Computed values

formula; symmetry; system; functional; remark; result; measured
ZnSiN2 (zinc silicon nitride); I-42d; -; LDA; -; harmonic average of the effective mass of holes over crystal directions 1.144 m0; -
ScInAl2N4; C2/m; at 4 GPa; PBEsol; -; "softest optical mode frequency at q = 0 (negative if unstable) 167.8 cm⁻¹; average κL at 300 K 14.44 W/m-K; lattice thermal conductivity (κxx + κyy + κzz)/3 at 300 K with one isotope per element 14.45 W/m-K"; -
Zn4AuZr; P6/mmm; +1.6% biaxial strain in the (11-20) plane; PET-MAD-S 1.6 (machine-learned potential); -; "strain energy 4.324 meV/atom; mean in-plane normal stress in the tension-positive convention 2.668 GPa"; -
ZnKSb; P4/nmm; -; LDA; -; softest optical mode frequency at q = 0 (negative if unstable) 30.67 cm⁻¹; -
Sn6Cu3NiCo2; R-3; at 4 GPa; r2SCAN; without LO-TO splitting; ω_max(Γ) 266 cm⁻¹; -
SnHfS4; P-3m1; 1 + 1 superlattice; LC-ωPBE; -; calculated bandgap 6.72 eV; -
Cd2Zn2SeS3; C2; -; HSE06; -; Zn-site bond length averaged over the 4 nearest neighbours 2.387 Å; -
Zn2AgAu2Ba; P-3m1; -; r2SCAN; -; formation energy from the elements -0.44 eV atom⁻¹; -
NiRe2O8 (nickel perrhenate); P-3m1; -; PBEsol+DMFT; -; "maximum long-time d-shell magnetic moment in the paramagnetic phase 1.811 μ_B; maximum equal-time d-shell moment 1.876 μ_B"; -
In2Au2Sb; P-3m1; -1.5% uniaxial strain along [11-20]; PBEsol; without LO-TO splitting; ω_max(Γ) 139 cm⁻¹; -
L12 Co3Ti; -; +1.2% biaxial strain in the (110) plane; PET-OMat-S (machine-learned potential); -; cell volume per atom 11.6 Å3/atom; unstrained Co3Ti (Pm-3m): volume = 11.80 Å³/atom (diffraction)
SnSr4Te5; R-3m; -; HSE06; without LO-TO splitting; ω_max(Γ) 161 cm⁻¹; -